YMn6Ge6 (P6/mmm): calculated and measured properties

Lattice constant a
- calculated, GGA-PBE: 5.173 Å
- calculated, r2SCAN meta-GGA: 5.164 Å
- measured: 5.233 Å

Lattice constant c
- calculated, r2SCAN meta-GGA: 8.184 Å
- calculated, GGA-PBE: 8.131 Å
- measured: 8.153 Å